First-principles data

WSe3O12 (space group C2) (-2% uniaxial strain along [001]) was studied in PET-MAD-S 1.6 (machine-learned potential), where its E_strained − E_unstrained equals 3.388 meV/atom and its stress along the uniaxial loading direction (positive for tension) equals -5.589 GPa.

Within r2SCAN meta-GGA, Sn2LaTaO6 (space group R-3) is found to have an electron band mass of 0.50 m_0.

RbTl2TaSe4 (space group I-42m, no. 121) was studied in optB88-vdW, where its E_f equals -0.91 eV/atom.

Within HSE06 hybrid DFT, VPd6In (space group P4/mmm, no. 123) (under 2.5 GPa pressure) is found to have a N(E) within ~0.2 eV of E_F of 0.298 states/eV per atom, a degree of spin polarisation around E_F of 44.59 % and a largest local spin magnetic moment μ_spin of 1.415 μ_B.

Within r2SCAN meta-GGA, RuAgP (space group F-43m) is found to have an E_f of 0.07 eV/atom.

C4H5N3Se5 (space group P-1, no. 2) was studied in rVV10, where its lowest Γ-point phonon frequency excluding acoustic modes (imaginary reported as negative) equals 28.56 1/cm.

La2Pt2Pd4B (space group I4/mmm, no. 139) (under biaxial strain of -2% in the (001) plane) was studied in PET-MAD-S 1.6 (machine-learned potential), where its E_strained − E_unstrained equals 8.118 meV/atom and its average in-plane stress (tensile positive) equals -3.825 GPa.

MnPt7Si2 (space group I4/mmm, no. 139) (-2% [001] uniaxial strain) was studied in DFT (PBEsol), where its V/N equals 14.9 Å³ per atom.

Within DFT (PBEsol), Ti3Ru2Cu (space group P4/mmm) (+1.6% uniaxial strain along [001]) is found to have a V/N of 14.2 Å³ per atom.

Cs2Sr2PAs (space group P4mm, no. 99) was studied in HSE06 hybrid DFT, where its computed band gap E_g equals 1.73 eV.

MgZnS2 (space group Cc) was studied in PET-OMAD-S (machine-learned potential), where its E_f equals -1.11 eV/atom.

Within DFT (PBEsol), V4CrCo3 (space group P4/mmm, no. 123) ((001)-plane biaxial strain: +2%, cell clamped out of plane) is found to have an average nearest-neighbor distance ⟨d_NN⟩ of 2.501 angstrom, a shortest bond length from V to its first coordination sphere of 2.492 angstrom and a d_max from V to its first coordination shell of 2.924 angstrom.

Within MACE-MPA-0 (machine-learned potential), La2RhCd4Ge2 (space group I4/mmm, no. 139) is found to have a V/N of 24.6 Å³ per atom.

Nb7Ni (space group R-3m, no. 166) (-0.5% [11-20] uniaxial strain) was studied in HSE06 hybrid DFT, where its computed band gap E_g equals 0.00 eV.

Within DFT (PBEsol), YSc2Pd3 (space group P4/mmm) (at 2.5 GPa) is found to have a N(E) within ~0.2 eV of E_F of 0.667 states/eV per atom.

Within HSE06+D3, C4H2N4S4 (space group C2/c, no. 15) (under 6 GPa pressure) is found to have a computed band gap E_g of 4.07 eV.

Ba3SrFe2Se9 (space group P3m1) (at 1.5 GPa) was studied in r2SCAN meta-GGA (remark: not the ground state), where its total magnetic moment per atom equals 0.00 μB per atom.

InGaPAs (space group Pmm2) (-1.6% biaxial strain in the (001) plane) was studied in DFT (PBEsol), where its V/N equals 23.6 Å³ per atom.

Within GAM, MoCr5AlGa (space group Pmm2, no. 25) ((001)-plane biaxial strain: +2.4%, cell clamped out of plane) is found to have a N(E) within ~0.2 eV of E_F of 0.702 states/eV per atom.

NaFeF3 (space group Cmcm, no. 63) (-1% [010] uniaxial strain) was studied in SevenNet-0 (machine-learned potential), where its V/N equals 12.4 Å³ per atom. Experiment gives unstrained NaFeF3 (Cmcm) a volume of 11.95 Å³/atom (300 K, diffraction).

Within WC, Hf6ZnBi2 (space group P-62m, no. 189) is found to have an E_f of -0.24 eV/atom.

Within r²SCAN+rVV10, La4NiPt3Sn2 (space group Cm) is found to have a N(E) within ~0.2 eV of E_F of 0.661 states/eV per atom.

Within r2SCAN meta-GGA, TiFe2Al (space group P4/mmm, no. 123) (remark: without LO-TO splitting) is found to have a highest Γ-point phonon frequency of 330 1/cm.

Within r2SCAN meta-GGA, CuTa2O6 (space group P-421m, no. 113) is found to have a total magnetic moment per atom of 0.11 μB per atom.